Formula	Space group	Case	Theory	Remark	Result	measured
Mg3Cd2ZnTe6	P-4m2, No. 115	-	GLLB-SC	-	mh* (harmonic average over directions) 0.355 mₑ	-
Bi2SO5	P1, No. 1	at p = 5 GPa	DFT-PBEsol	-	electron band mass 0.51 mₑ	-
MgHg4S4Se	Imm2, No. 44	-	DFT-HSE06	-	calculated energy gap 0.79 eV	-
C3H9In	P42/n, No. 86	at p = 1.5 GPa	HSE06+D3(BJ)	without LO-TO splitting	highest Γ-point phonon frequency 3211 cm^-1	-
BeZn3S3Se	Cm	-	GW (G0W0 from HSE06)	-	calculated energy gap 4.17 eV	-
Sn2PbS3	I4/mmm, No. 139	-	rVV10	-	formation enthalpy -0.62 eV/atom	-
ScIrPdB2	I-4m2, No. 119	-	r2SCAN+SOC	-	calculated energy gap 0.00 eV	-
Au5In2Sn2	P-3m1, No. 164	-	PBEsol+D3(BJ)	-	N(E) within ~0.2 eV of EF 0.309 states/eV per atom	-
HfZr4C4As	I4/mmm, No. 139	-	SevenNet-l3i5 (machine-learned potential)	-	lowest zone-centre optic mode frequency (negative when imaginary) -66.45 cm^-1	-
HfTiGe2O8	I-4, No. 82	(001) biaxial strain, ε = +0.8%	DFT-HSE06	-	photon energy at which the absorption coefficient reaches 10 μm⁻¹ 4.321 eV; reflectance at 589 nm 13.79 %; refractive index at 589 nm 2.182; k at 589 nm 0.000; refractive index at 193 nm 2.521; k at 193 nm 0.875	-
Ti5Ga3	Cmmm, No. 65	-	DFT-r2SCAN	-	N(E) within ~0.2 eV of EF 0.849 states/eV per atom; Hill shear modulus 51.39 GPa; Young's modulus (Voigt–Reuss–Hill average) 135.6 GPa; Poisson's ratio (Voigt–Reuss–Hill average) 0.320; polycrystalline longitudinal sound velocity 5.744 km/s; S-wave velocity of the polycrystalline material 2.958 km/s	-
Mg2GeO4 (magnesium orthogermanate)	C2/m, No. 12	-	DFT (LDA)	-	V/N 9.8 Å³ per atom	Mg2GeO4 (Fd-3m): volume 10.01 Å³/atom (diffraction)